Calculated properties

MgI2O6 (space group P21), F substituting for O (site 1 of 6), 4.17% F by DFT-PBE → calculated largest spacing between adjacent energy levels near the Fermi level 1.360 eV, calculated energy gap between occupied and unoccupied states 0.655 eV
InGa3Se2S2 (space group No. 156) by PBE+D3 → calculated largest spacing between adjacent energy levels near the Fermi level 0.928 eV, calculated energy gap between occupied and unoccupied states 0.928 eV
Sc3InN4 (space group P4/mmm), O substituting for N (next to 6 Sc), 1 in 16 by DFT-PBE (remark: doubtful) → calculated largest spacing between adjacent energy levels near the Fermi level 0.406 eV
Hf3S4Se2, sheet by DFT-r2SCAN → calculated largest spacing between adjacent energy levels near the Fermi level 1.262 eV, calculated energy gap between occupied and unoccupied states 1.262 eV
TiO2 (titanium dioxide) (space group No. 62), neutral point defect V(O) (2-fold site), supercell size: 24 atoms by r2SCAN+rVV10 → calculated largest spacing between adjacent energy levels near the Fermi level 2.874 eV, calculated energy gap between occupied and unoccupied states 0.341 eV [experiment: undoped TiO2 (phase not stated): band gap = 3.0 eV (298 K)]
MgZnO2 (space group No. 166) by HSE06@PBE → calculated largest spacing between adjacent energy levels near the Fermi level 4.175 eV, calculated energy gap between occupied and unoccupied states 4.175 eV [experiment: MgZnO2 (alloy, P63mc): band gap = 4.5 eV (film)]
SnGe3Si2N8 (space group No. 6), neutral point defect V(N) (site 1 of 8), supercell size: 28 atoms by DFT-PBEsol → calculated largest spacing between adjacent energy levels near the Fermi level 0.660 eV, calculated energy gap between occupied and unoccupied states 0.000 eV
InGaSeTe (space group No. 160), point defect I(Te), with 14.3% iodine and -1.5% equibiaxial strain parallel to (0001) in the ordered crystal's frame by r2SCAN+D4 → calculated largest spacing between adjacent energy levels near the Fermi level 0.935 eV, calculated energy gap between occupied and unoccupied states 0.000 eV
SnSi6C (space group No. 1) by DFT-HSE06 → calculated largest spacing between adjacent energy levels near the Fermi level 0.203 eV, calculated energy gap between occupied and unoccupied states 0.203 eV
KZnP (space group No. 194), neutral point defect V(Zn), 24-atom supercell at -1% (0001) epitaxial strain by DFT-r2SCAN → calculated largest spacing between adjacent energy levels near the Fermi level 0.985 eV, calculated energy gap between occupied and unoccupied states 0.000 eV
WMo3S5Se3 (space group No. 8), point defect Re(Mo) (site 1 of 3), 1/6 substitution by r2SCAN+rVV10 → calculated largest spacing between adjacent energy levels near the Fermi level 0.577 eV, calculated energy gap between occupied and unoccupied states 0.000 eV
C (space group Fd-3m) by DFT-PBE → calculated largest spacing between adjacent energy levels near the Fermi level 4.151 eV, calculated energy gap between occupied and unoccupied states 4.151 eV [experiment: band gap = 5.4 eV (diamond, 0 K)]
In2GaAlO6 (space group No. 8), point defect Sn(In) (4-fold site), 1/6 substitution by DFT-PBEsol → calculated largest spacing between adjacent energy levels near the Fermi level 1.127 eV, calculated energy gap between occupied and unoccupied states 0.000 eV
K3P (potassium phosphide) (space group No. 194) by DFT (LDA) → calculated largest spacing between adjacent energy levels near the Fermi level 0.264 eV, calculated energy gap between occupied and unoccupied states 0.264 eV
Mg3Zn4S6Se (space group No. 1) by DFT-HSE06 → calculated largest spacing between adjacent energy levels near the Fermi level 3.492 eV, calculated energy gap between occupied and unoccupied states 3.492 eV
MgZn2O3 (space group Cmc21) by r2SCAN+rVV10 → calculated largest spacing between adjacent energy levels near the Fermi level 1.922 eV, calculated energy gap between occupied and unoccupied states 1.922 eV [experiment: MgZn2O3 (alloy, P63mc): band gap = 3.99 eV (film, optical transmission)]
brucite H2MgO2 (space group No. 164), neutral point defect V(Mg), supercell size: 45 atoms by DFT (LDA) → calculated largest spacing between adjacent energy levels near the Fermi level 4.255 eV, calculated energy gap between occupied and unoccupied states 0.000 eV
Pb4Ti2Sb2O13 (space group Imm2) by DFT-HSE06 → calculated largest spacing between adjacent energy levels near the Fermi level 2.301 eV, calculated energy gap between occupied and unoccupied states 2.301 eV
Ag2GaAlO4 (space group No. 164) by DFT-r2SCAN → calculated largest spacing between adjacent energy levels near the Fermi level 1.528 eV, calculated energy gap between occupied and unoccupied states 1.528 eV
tetragonal zirconia, point defect Nb(Zr), 1/8 substitution by DFT-PBE → calculated largest spacing between adjacent energy levels near the Fermi level 3.309 eV, calculated energy gap between occupied and unoccupied states 0.000 eV [experiment: undoped ZrO2 (tetragonal, P42/nmc): band gap = 5.8 eV]
HfSSe (space group P2/m), neutral S-on-Se antisite, 24-atom cell by PBE0@PBE → calculated largest spacing between adjacent energy levels near the Fermi level 1.943 eV, calculated energy gap between occupied and unoccupied states 1.943 eV
Ge2Si (space group No. 119), point defect Sn(Ge) (next to 4 Ge), 1/20 substitution by DFT-PBEsol → calculated largest spacing between adjacent energy levels near the Fermi level 0.406 eV, calculated energy gap between occupied and unoccupied states 0.406 eV
SnGe4SeTe4 (space group No. 8), point defect Bi(Te) (site 1 of 4), 1/12 substitution by AM05 → calculated largest spacing between adjacent energy levels near the Fermi level 0.227 eV, calculated energy gap between occupied and unoccupied states 0.000 eV
Mg2Cd2SeTe3 (space group No. 5), point defect Al(Cd), 1/8 substitution by DFT-PBEsol → calculated largest spacing between adjacent energy levels near the Fermi level 1.327 eV, calculated energy gap between occupied and unoccupied states 0.000 eV